First-principles data

With hybrid DFT (HSE06), we obtain for Ga substituting for Si in NbNiSi (space group P4/nmm) (1 in 8) (remark: doubtful: it includes the strain energy of another functional's geometry) a substitution energy of 1.30 eV. Calculations on the (001) surface of MoCo2 (space group Cmcm) (4.1 Å film) with PBEsol+DMFT yield a largest lasting moment of a d shell in the paramagnet of 0.426 μB, a largest instantaneous moment of a d shell of 1.806 μB and a mass enhancement of the quasiparticles of 1.623. Calculations on Mg<sub>4</sub>PdPtH<sub>8</sub> (space group Cmmm) with DFT (r2SCAN) yield a formation energy of -0.29 eV per atom. With DFT (PBEsol), we obtain for In substituting for Ir in L12 TaIr<sub>3</sub> (1 in every 24 substituted) a substitution energy of 1.87 eV. Calculations on CoMnS<sub>3</sub> (space group P2<sub>1</sub>/m) with hybrid DFT (HSE06) (remark: doubtful: it includes the strain energy of another functional's geometry) yield a formation energy of -0.47 eV per atom. With DFT (LDA), we obtain for a neutral missing Ti atom (next to 8 Al and 4 Ti) in Ti<sub>5</sub>TaAl<sub>6</sub> (space group Cmmm) (36-atom cell, chemical potentials of the pure elements) (remark: doubtful: it includes the strain energy of another functional's geometry) a formation energy of 2.19 eV. Calculations on a neutral Ga vacancy (site 1 of 3) in Ga3AlAs2Sb2 (space group P1) (32-atom cell) with hybrid DFT (HSE06) yield a calculated widest gap near the Fermi level of 0.522 eV and a calculated gap between filled and empty levels of 0.000 eV. Calculations on Cu substituting for Ag in chalcopyrite AgGaS2 (space group I-42d) (1 in 8) with DFT (r2SCAN) yield a substitution energy of -0.08 eV. With PBEsol+SOC, we obtain for Fe<sub>5</sub>Co<sub>4</sub>Ni (space group P4/m) a calculated band gap of 0.00 eV. With TPSSh, we obtain for Al<sub>2</sub>SiO<sub>5</sub> (space group Pnnm) a calculated widest gap near the Fermi level of 6.314 eV and a calculated gap between filled and empty levels of 6.314 eV. When it is measured, the band gap is 9.2 eV (andalusite, 300 K, normal-incidence specular reflectance). With DFT (r2SCAN), we obtain for a (11-20)-oriented GaBP<sub>2</sub> surface (space group P3m1) (film 7.0 angstroms in thickness) an ionization potential of 5.55 eV. With SevenNet-0 (machine-learned potential), we obtain for a (001)-oriented SrLaCo surface (space group Cmcm) (film 7.9 angstroms in thickness) a surface energy of 0.33 J/m². Calculations on a freestanding sheet of WMoSSe<sub>3</sub> (space group P2<sub>1</sub>/m) (thickness of 2 layers) with rev-vdW-DF2 yield a calculated band gap of 1.13 eV. Calculations on Fe substituting for Zr in ZrGeO<sub>4</sub> (zirconium orthogermanate) (space group C2/c) (1 in every 4 substituted) with hybrid DFT (HSE06) yield a calculated gap between filled and empty levels of 0.310 eV, a net spin moment of the cell of 4 μB and a largest spin moment on one atom of 4.001 μB. With HSE12s+SOC, we obtain for Ta<sub>3</sub>WS<sub>7</sub>Se (space group Cm) a density of states within about 0.4 eV of the Fermi level of 0.406 states/eV per atom. With r2SCAN+SOC, we obtain for WAl (space group P4/nmm) a volume of 15.3 Å³ per atom. With DFT (PBEsol), we obtain for Ca<sub>2</sub>NH (dicalcium nitride hydride) (space group Fd-3m) a volume of 15.5 Å³ per atom. Experiment gives Ca2NH (Fd-3m) a volume of 16.28 Å³/atom (293 K, diffraction). Calculations on Se substituting for Te (next to 3 Ge and 3 Sc) in a sheet of ScGeTe<sub>3</sub> (1 in every 12 substituted) with r2SCAN+SOC (remark: doubtful: it includes the strain energy of another functional's geometry) yield a substitution energy of -0.69 eV. Calculations on a freestanding sheet of Li<sub>2</sub>TeI<sub>6</sub> (space group R-3) (thickness of 2 layers) with HSE12s (remark: doubtful) yield a mean electron effective mass of 3.85 electron masses. Calculations on a neutral N interstitial defect in Pt<sub>2</sub>Pd<sub>5</sub>Al (space group Pbam) (32-atom cell, chemical potentials of the pure elements) with BLYP (remark: doubtful: it includes the strain energy of another functional's geometry) yield a formation energy of 2.49 eV. With SevenNet-0 (machine-learned potential), we obtain for LiAgAl<sub>2</sub>Sn<sub>2</sub>Se<sub>8</sub> (space group Imm2) a shear modulus (Hill average) of 14.66 GPa, a Young's modulus (Hill average) of 40.08 GPa, a highest zone-centre vibration of the computed cell of 344.4 cm⁻¹, an energy of mixing from AgAlSnSe4 and LiAlSnSe4 in the Imma structure of -0.513 meV/atom, a Poisson's ratio (Hill average) of 0.367 and a longitudinal speed of sound in a polycrystal of 3.708 km/s. With DFT (PBEsol), we obtain for a (110)-oriented surface of BaVS<sub>3</sub> (barium vanadium trisulfide) (space group C222<sub>1</sub>) (film 11.4 angstroms in thickness) a density of states within about 0.2 eV of the Fermi level of 0.645 states/eV per atom, a spin polarisation near the Fermi level of 69.31 % and a largest spin moment on one atom of 0.663 μB. With optB88-vdW, we obtain for MoPt3Cu2 (space group P4/mmm) a density of states within about 0.2 eV of the Fermi level of 0.616 states/eV per atom. Calculations on a (11-20)-oriented Sc<sub>2</sub>Pd<sub>3</sub>Sn<sub>2</sub> surface (space group R3m) (film 6.8 angstroms in thickness) with DFT (r2SCAN) yield a mean distance to the nearest neighbour of 2.711 Å, a distance between the film's outermost nuclei of 4.890 Å and a shortest distance between two atoms of 2.611 Å. Calculations on Hf<sub>3</sub>CSb (space group Cmcm) with r2SCAN+D3(BJ)-ATM yield a density of states within about 0.4 eV of the Fermi level of 0.384 states/eV per atom. Calculations on AuInSn (space group F-43m) with optB88-vdW (remark: doubtful) yield a density of states within about 0.4 eV of the Fermi level of 0.352 states/eV per atom. Calculations on Ge substituting for Sb (next to 4 Ga) in ordered Ga<sub>0.75</sub>Al<sub>0.25</sub>Sb (space group C222<sub>1</sub>) (1 in every 16 substituted) with DFT (LDA) (remark: doubtful: it includes the strain energy of another functional's geometry) yield a substitution energy of 0.44 eV. With DFT (PBEsol), we obtain for Al<sub>5</sub>NP<sub>3</sub>As (space group Imm2) a volume of 18.3 Å³ per atom. With DFT (r2SCAN), we obtain for a (110)-oriented WRu<sub>2</sub>Al surface (space group Fm-3m) (film 8.6 angstroms in thickness) a work function of 4.72 eV. With HSEsol, we obtain for the (10-10) surface of Sc3RuGa2Al3 (space group P-62m) (17.2 Å film) a work function of 3.69 eV. Calculations on a neutral Tl-on-Br antisite in TlCdAsBr<sub>6</sub> (space group P312) (27-atom supercell) with DFT (PBEsol) yield a mean outward shift of the defect site's first shell of neighbours of 0.270 Å and a largest shift of a host atom of 1.184 Å. With hybrid DFT (HSE06), we obtain for delafossite copper indium oxide (space group R-3m) a calculated widest gap near the Fermi level of 1.702 eV and a calculated gap between filled and empty levels of 1.702 eV.